{"compound": "La3Pd2Ge2", "space_group": "Immm", "method": "HSE06", "mean atomic volume [Å³ per atom]": 25.5}
{"compound": "ScPtNiGa", "space_group": "P-6m2, no. 187", "method": "r2SCAN", "mean atomic volume [Å³ per atom]": 15.7}
{"compound": "V4Co3Pd3", "space_group": "Pm, no. 6", "method": "PBEsol", "mean atomic volume [Å³ per atom]": 12.5}
{"compound": "IrBiSe", "space_group": "P21/c", "method": "r2SCAN", "mean atomic volume [Å³ per atom]": 22.2}
{"compound": "monoclinic strontium orthosilicate", "method": "SevenNet-0+D3(BJ) (machine-learned potential)", "mean atomic volume [Å³ per atom]": 14.1}
{"compound": "ordered Cd0.5Hg0.5Te0.75S0.25", "space_group": "P1, no. 1", "method": "PET-OMat-S (machine-learned potential)", "mean atomic volume [Å³ per atom]": 33.9}
{"compound": "Ba4Sr4Ca5", "space_group": "I4/m, no. 87", "method": "r2SCAN", "mean atomic volume [Å³ per atom]": 54.1}
{"compound": "ordered Ta1.5Nb0.5Ru", "space_group": "Amm2, no. 38", "method": "HSE06", "mean atomic volume [Å³ per atom]": 16.4}
{"compound": "ScCuSe2", "space_group": "P3m1, no. 156", "method": "HSE06", "mean atomic volume [Å³ per atom]": 21.2}
{"compound": "CaYPt2", "space_group": "Fm-3m, no. 225", "method": "PBEsol", "mean atomic volume [Å³ per atom]": 20.2}
{"compound": "Pb4SnS2Se3", "space_group": "Cm, no. 8", "method": "HSE06", "mean atomic volume [Å³ per atom]": 27.8}
{"compound": "Na2CdSiSe4", "space_group": "I-42m, no. 121", "method": "r2SCAN+rVV10", "mean atomic volume [Å³ per atom]": 23.4}
{"compound": "cuprous iodide", "space_group": "P-3m1, no. 164", "method": "HSE06+D3", "mean atomic volume [Å³ per atom]": 28.0, "expt.": "CuI (F-43m): volume = 29.08 Å³/atom (diffraction)"}
{"compound": "GaAlSe3", "space_group": "Cmc21, no. 36", "method": "PET-OMAD-S+D3(BJ) (machine-learned potential)", "mean atomic volume [Å³ per atom]": 21.8}
{"compound": "In3GaSb2As2", "space_group": "Amm2", "method": "PET-MAD-S 1.6 (machine-learned potential)", "mean atomic volume [Å³ per atom]": 31.7}
{"compound": "Nb4WAl", "space_group": "C2/m, no. 12", "method": "r2SCAN", "mean atomic volume [Å³ per atom]": 17.4}
{"compound": "CdSn2Te3", "space_group": "I4/mmm, no. 139", "method": "PBEsol", "mean atomic volume [Å³ per atom]": 29.6}
{"compound": "TiPd2", "space_group": "C2/m, no. 12", "method": "PBEsol", "remark": "doubtful: it relaxed to a cell whose proportions differ from the given one's by over 8%", "mean atomic volume [Å³ per atom]": 14.8}
{"compound": "Pb2CdS3", "space_group": "Imm2, no. 44", "method": "PET-MAD-S 1.6 (machine-learned potential)", "mean atomic volume [Å³ per atom]": 25.5}
{"compound": "ZrSe5", "space_group": "Cmcm", "method": "HSE06+D3(BJ)", "mean atomic volume [Å³ per atom]": 24.6}
{"compound": "MnReIr8", "space_group": "P4/m, no. 83", "method": "HSE06", "mean atomic volume [Å³ per atom]": 14.1}
{"compound": "Co3Ni", "space_group": "Pm-3m, no. 221", "method": "CHGNet 0.3.0 (machine-learned potential)", "mean atomic volume [Å³ per atom]": 10.9}
{"compound": "Si4CGe3", "space_group": "Cm, no. 8", "method": "LDA", "mean atomic volume [Å³ per atom]": 17.5}
{"compound": "ordered In0.5Ga0.5Se0.75S0.25", "space_group": "Fmm2, no. 42", "method": "PBEsol", "mean atomic volume [Å³ per atom]": 24.0}